At the hybrid DFT (HSE06) level, rhombohedral Al<sub>4</sub>AsGaSb<sub>4</sub> in R3m (under biaxial strain of +3% in the (0001) plane) shows a strain energy of 19.20 meV atom⁻¹ and an avg. in-plane stress (+ = tension) of 3.445 GPa. In the lab, ZnMoO4 (P2/c) shows a highest zone-centre phonon of 878 cm⁻¹ (powder, FT-Raman). According to DFT (LDA), monoclinic ZnMoO<sub>4</sub> (zinc molybdate) in P2/c (remark: without LO-TO splitting) has a top zone-centre optical mode of 883 cm-1. At the PBEsol+DMFT level, orthorhombic TiS<sub>3</sub> (titanium trisulfide) in Cmcm shows a largest paramagnetic-state d-shell local moment at long times of 0.036 μB and a maximum equal-time d-shell moment of 1.485 μB. According to LDA+SOC, Cs2Se in Fm-3m (on the lattice of Cs2S) has a computed minimum direct band gap of 2.323 eV. According to DFT (PBEsol), orthorhombic AlGaN<sub>6</sub>Sc<sub>4</sub> in Amm2 (remark: doubtful) has a static k value of 100.2. According to DFT (PBEsol), Li4NCl in R-3m has an average electron effective mass of 0.42 mₑ. According to r2SCAN+rVV10, trigonal Al<sub>2</sub>O<sub>6</sub>SnZn in P-3m1 (keeping the CdAl<sub>2</sub>SnO<sub>6</sub> lattice) has a computed bandgap of 0.00 eV. According to DFT (LDA), corundum-type vanadium(III) oxide has a magnetic moment per atom of 0.49 μB/atom. At the DFT (PBEsol) level, BaLaMg2 in P4/mmm shows a lowest optical-branch frequency at the BZ center (negative for an imaginary mode) of 31.67 cm-1. At the DFT (PBEsol) level, rhombohedral GeInTe<sub>2</sub> in R-3m (remark: without LO-TO splitting) shows a top zone-centre optical mode of 147 cm-1. According to DFT (r2SCAN), orthorhombic BaCa<sub>5</sub>Mg<sub>3</sub>Sr<sub>3</sub> in Cmm2 has a theoretical density of 2.210 g/cm^3, a mean NN distance of 3.603 angstrom, a lattice constant a of 5.813 angstrom, a lattice parameter b of 17.44 angstrom, a c lattice constant of 9.985 angstrom and an average nearest-neighbor distance around Ba (CN = 13) of 4.016 angstrom. At the M11-L level, cubic HfPtSi in F-43m shows a hole effective mass (harmonic mean over directions) of 0.442 mₑ.